Calculations on Eu3S4 (I-43d, No. 220) with HSEsol yield a volume per atom of 21.6 Å3/atom. In the lab, it shows a volume of 22.14 Å³/atom (diffraction).

Calculations on Bi4O3(BO3)2 (P21/c, No. 14) with PBE yield a volume per atom of 14.1 Å3/atom. Experimentally, Bi4O3(BO3)2 (P21/c) has a volume of 13.55 Å³/atom (diffraction).

With B3LYP, we obtain for T′-phase Nd2CuO4 a lattice parameter along the a axis of 3.991 Å and a unit-cell edge length c of 12.395 Å. In experiments on it, a = 3.94 Å.

With DD-RSH-CAM, we obtain for RbAuI3 (C2/m, No. 12) (structure relaxed with r2SCAN+rVV10) (remark: without spin–orbit coupling, which may invert its bands) a theoretical E_gap of 1.04 eV. In the lab, it shows a band gap of 1.11 eV (distorted double perovskite, monoclinic, powder absorption spectroscopy).